When VPtSSe3 (P3m1, no. 156) (under +3% shear between [1-100] and [0001]) is calculated with HSE, the maximum local spin moment is 1.629 Bohr magnetons.
When Hf3ZrS8 (Pmm2, no. 25) is calculated with GGA-PBE, the E_form is -1.3 eV atom⁻¹.
When La3HgN (Pm-3m, no. 221) (1 GPa) is calculated with GGA-PBE (remark: without LO-TO splitting), the ω_max(Γ) is 306 1/cm.
When TiWO5 (Pmn21) is calculated with PET-MAD-S 1.6 (machine-learned potential), the wavenumber of the lowest-lying optical phonon at the Brillouin zone centre (negative if imaginary) is 28.24 1/cm.
We ran r²SCAN on Zr3WN4 (P-6m2, no. 187) and found that its density of electronic states g(E) within roughly 0.2 eV on either side of the Fermi level is 0.350 states/eV per atom.
Measurements on SnGe7 (alloy, Fd-3m) find a band gap of 0.44 eV (film, 295 K, micro-photoluminescence peak of the direct band-edge emission). When SnGe7 (Cm, no. 8) (under +2.25% shear between [010] and [100]) is calculated with GGA-PBE, the theoretical electronic band gap is 0.0 eV.
We ran GGA-PBEsol on InBSb2 (R3m, no. 160) and found that its atomic volume is 26 Å³/atom.
When Ag5Cl3I2 (Immm, no. 71) is calculated with GGA-PBEsol, the effective mass of electrons is 0.20 m_0.
When Pt2Ru2GeSi3 (Pm, no. 6) is calculated with PET-OMat-S (machine-learned potential), the bulk elastic modulus is 184 GPa.
When TiSi2C2Sn (P3m1) is calculated with rev-vdW-DF2, the E_form is 0.1 eV atom⁻¹.
When a 2D sheet of WAsBr (both in-plane lattice constants changed by +1%) is calculated with GGA-PBEsol (remark: doubtful), the E_vac − E_VBM is 5.9 eV.
We ran GGA-PBEsol on CoFeB (Ima2, no. 46) ((001) biaxial strain, ε_∥ = +1.6%, ε_⊥ = 0) and found that its mean nearest-neighbor separation is 2.124 Å, its shortest B–X distance (X in the first shell) is 2.107 Å and its maximum first-shell bond length around boron is 2.164 Å.
We ran PW91 on Ba3ZrTi2O9 (Cmmm) (+0.8% uniaxial strain along [100]) (remark: doubtful) and found that its reciprocal of the direction-averaged inverse hole effective mass is 1.319 m_0.
When IrCu3 (Fm-3m, no. 225) is calculated with LDA (remark: doubtful: the cell is unstable against strain in DFT), the elastic tensor component C11 is 224.5 GPa, the elastic tensor component C12 is 238.4 GPa and the elastic tensor component C44 is 120.9 GPa.
We ran LDA on CaMgNH (I41md, no. 109) (+1.5% isotropic strain within the (100) plane) and found that its strain-induced change in total energy is 2.870 meV atom⁻¹ and its average in-plane stress (tensile positive) is 2.292 GPa.
We ran GGA-PBE on Pt2RuNiSi4 (Pm) (at 12 GPa) and found that its density of electronic states g(E) within roughly 0.2 eV on either side of the Fermi level is 0.326 states/eV per atom.
When a sheet of SnBi2Te4 is calculated with vdW-DF-C09, the E_form is -0.2 eV atom⁻¹.
When PbSiGe2 (Pmm2, no. 25) is calculated with GGA-PBEsol, the a-axis length is 4.145 Å, the unit-cell parameter b is 4.188 Å, the lattice parameter c is 5.988 Å, the ρ is 6.079 g/cc and the mean nearest-neighbor separation is 2.514 Å.
When Y3GeN3O2 (Fmm2, no. 42) is calculated with r²SCAN, the effective mass of electrons is 0.73 m_0.
When a 2D sheet of tungsten(IV) sulfide is calculated with r²SCAN, the E_vac − E_VBM is 5.9 eV.
When nickel monoaluminide (P-6m2, no. 187) (lattice fixed to that of AgAl) is calculated with GGA-PBE, the mean nearest-neighbor separation is 2.807 Å and the mean distance d_avg of the 12 nearest atoms from the Ni site is 2.884 Å.
In the lab, Si3N4 (P31c) shows a formation enthalpy of -828.9 kJ/mol (α). We ran r²SCAN on alpha-trisilicon tetranitride (remark: doubtful: it includes the strain energy of another functional's geometry) and found that its E_form is -1.3 eV atom⁻¹.
In the lab, Mo (Im-3m) shows a shear modulus of 117 GPa (297 K), a Young's modulus of 324 GPa (bcc, 298 K), a C11 of 463.7 GPa (single crystal, 273 K) and a C12 of 176 GPa (bcc, single crystal, 298 K). When molybdenum (Im-3m, no. 229) is calculated with r²SCAN, the density of electronic states g(E) within roughly 0.2 eV on either side of the Fermi level is 0.567 states/eV per atom, the average Fermi velocity is 8.277 10⁵ m/s, the modulus of rigidity (Hill average) is 124.0 GPa, the E_Hill is 323.1 GPa, the elastic tensor component C11 is 489.6 GPa and the elastic tensor component C12 is 165.5 GPa.
We ran vdW-DF-cx on Zr2CN (P4/mmm) (+1.5% uniaxial strain along [100]) and found that its wavenumber of the lowest-lying optical phonon at the Brillouin zone centre (negative if imaginary) is 211.1 1/cm.
We ran GLLB-SC on CsKH6SnO6 (R3, no. 146) (+1% isotropic strain within the (0001) plane) (remark: doubtful) and found that its reciprocal of the direction-averaged inverse hole effective mass is 3.557 m_0.
We ran GGA-PBEsol on La2RuAlO6 (I4/m, no. 87) (+0.5% isotropic strain within the (001) plane) and found that its lattice strain perpendicular to the (001) planes is -0.388 %.
When CuAu-ordered Ga2AsSb (P-4m2) is calculated with MACE-MPA-0 (machine-learned potential), the bulk elastic modulus is 51 GPa.
When TiWN2 (P-6m2, no. 187) (+2% isotropic strain within the (0001) plane) is calculated with rev-vdW-DF2, the theoretical electronic band gap is 0.0 eV.
We ran PET-OMat-S (machine-learned potential) on TiCuAl2 (R3m, no. 160) (remark: without LO-TO splitting) and found that its ω_max(Γ) is 334 1/cm.
When NaLi3H8N4 (C2, no. 5) (1.5 GPa) is calculated with GGA-PBEsol (remark: doubtful), the reciprocal of the direction-averaged inverse hole effective mass is 3.045 m_0.
When a sheet of In2Ga2SSe3 (+2.4% biaxial strain in its plane) is calculated with GGA-PBE (remark: doubtful), the E_vac − E_VBM is 6.0 eV.
We ran GGA-PBEsol on AgMnP (P-62m, no. 189) and found that its atomic volume is 15 Å³/atom.